Calculated properties

| compound | symmetry | system | method | result | expt. |
|---|---|---|---|---|---|
| triclinic intermetallic Cs4LiInSn3 | P-1, #2 | - | r2SCAN | formation energy from the elements -0.4 eV per atom | - |
| tetragonal magnesium telluride (MgTe) | P4_2/mmc, #131 | - | r2SCAN+rVV10 | V/N 34 Å3/atom | MgTe (P63mc): volume = 32.42 Å³/atom (diffraction) |
| 3R-indium monoselenide | - | - | r2SCAN+rVV10 | theoretical E_gap 0.8 eV | band gap = 1.32 eV (rhombohedral, indirect) |
| orthorhombic In3SbS4 | Pnma, #62 | - | r2SCAN+rVV10 | V/N 25 Å3/atom | - |
| orthorhombic barium manganese scandium sulfide (BaMnSc2S5) | Pmc2_1, #26 | - | r2SCAN | theoretical E_gap 1.6 eV | - |
| monoclinic intermetallic PdAgGa2 | C2/m, #12 | - | r2SCAN | V/N 17 Å3/atom | - |
| Ba2SnO3 | P21/c | - | r2SCAN | total magnetic moment per atom 0.0 Bohr magnetons per atom | - |
| monoclinic yttrium manganese carbide (Y2Mn4C5) | C2/m, #12 | - | r2SCAN | K_0 140 GPa | - |
| MgSnAsP | I212121 | light: sun, lifetime: 1, gap: HSE06, bands: semilocal | a photovoltaic cell's simulation (drift-diffusion, with HSE06's gap and AMSET on r2SCAN's bands) | photovoltaic efficiency η in sunlight 18.1 %; open-circuit voltage under solar illumination 1.02 V; short-circuit current density J_sc normalized to solar irradiance 216 mA/W; J–V curve fill factor under solar irradiation 82 % | - |
| monoclinic YSbSe4 | Cc, #9 | - | r2SCAN+rVV10 | formation energy from the elements -1.0 eV per atom | - |
| BiTaO4 | Pnna | - | HSE06 | V/N 14 Å3/atom | volume = 13.72 Å³/atom (diffraction) |
| CdZr2O2 | I4/mmm | (103) surface | r2SCAN | surface formation energy 1.3 J m-2 | - |
| hexagonal intermetallic MnIr | P6_3/mmc, #194 | - | r2SCAN | maximum local magnetic moment 3.54 μB; magnetization 0.00 T; magnitude of the spin polarization at the Fermi level 0.00 %; energy of the lowest non-ferromagnetic order relative to the ferromagnetic state -366.5 meV per magnetic atom | - |
| Li5AlSe4 | P-42m | - | HSE06 | theoretical E_gap 3.2 eV | Li5AlSe4 (monoclinic Li5GaS4-type, P21/m): band gap = 3.65 eV (powder, diffuse reflectance spectroscopy) |
| BaTi(BO3)2 | R-3m | - | r2SCAN+rVV10 | V/N 12 Å3/atom | BaTi(BO3)2 (R-3): volume = 11.92 Å³/atom (diffraction) |
| rhombohedral titanium diselenide (TiSe2) | R3m, #160 | - | r2SCAN+rVV10 | V/N 22 Å3/atom | TiSe2 (P-3m1): volume = 21.80 Å³/atom (diffraction) |
| rhombohedral niobium(III) oxide (Nb2O3) | R-3c, #167 | (11-20) slab | r2SCAN | surface formation energy 0.7 J m-2 | - |
| (100)-oriented X1-gadolinium oxyorthosilicate surface | - | - | r2SCAN | E_vac − E_VBM 5.6 eV | - |
| trigonal Nb13B2N5 | P3, #143 | - | r2SCAN | calculated density 8.02 g/cm³; energy above the convex hull of competing phases 65 meV/atom; cohesive energy of the solid 6.90 eV per atom; density of states at the Fermi level 0.44 per eV per atom | - |
| La2ZrTi4N8 | I4/mmm | - | r2SCAN | total magnetic moment per atom 0.0 Bohr magnetons per atom | - |
| YAg | Cmcm | - | r2SCAN | V/N 25 Å3/atom | YAg (Pm-3m): volume = 23.70 Å³/atom (diffraction) |
| Sr3SnOSe4 | Pca21 | compare: mixture | BEEF-vdW | BEEF-vdW formation energy -1.756 eV per atom; Bayesian error estimate for the energy of formation (BEEF-vdW) 0.153 eV per atom; ensemble spread of the energy of decomposition into competing phases 26 meV/atom; ensemble probability of stability against decomposition into its competing phases 56 % | - |
| tetragonal lanthanum beryllium zirconium oxide (La2Be2ZrO7) | P-42_1m, #113 | - | r2SCAN | V/N 13 Å3/atom | - |
| orthorhombic titanium nickel boride (Ti2NiB3) | Pmmm, #47 | - | r2SCAN | modulus of rigidity (G) 192 GPa; modulus of elasticity 453 GPa | - |
| cubic intermetallic Fe5Co3 | Im-3m, #229 | - | r2SCAN | maximum local magnetic moment 2.96 μB; magnetization 2.43 T; magnitude of the spin polarization at the Fermi level 9 %; energy of the lowest non-ferromagnetic order relative to the ferromagnetic state 219 meV per magnetic atom | - |
| Zn4MoN4 | P-421m | - | r2SCAN | formation energy from the elements -0.3 eV per atom | - |
| Ba10Ni5O17 | Immm | - | r2SCAN | calculated density 6.28 g/cm³; energy above the convex hull of competing phases 30 meV/atom; cohesive energy of the solid 5.09 eV per atom; density of states at the Fermi level 0.06 per eV per atom | - |
| Mg3VO4 | Pm-3m | - | r2SCAN | V/N 10 Å3/atom | - |
| MgNi6Ga | P4/mmm | (113) surface | PBEsol | workfunction 4.5 eV | - |
| rhombohedral zirconium tantalum nitride (Zr3TaN4) | R-3m, #166 | - | r2SCAN | V/N 12 Å3/atom | - |
| orthorhombic scandium iron carbide (Sc3FeC4) | Immm, #71 | NSP calculation | r2SCAN | formation energy from the elements -0.5 eV per atom | - |
| trigonal indium antimonide (InSb) | P-3m1, #164 | - | r2SCAN+rVV10 | calculated density 5.61 g/cm³; energy above the convex hull of competing phases 54 meV/atom; cohesive energy of the solid 2.87 eV per atom; density of states at the Fermi level 0.03 per eV per atom | InSb (F-43m): density = 5.789 g/cm³ (single crystal, 293 K); InSb (zincblende, F-43m): cohesive energy = 128 kcal/mol |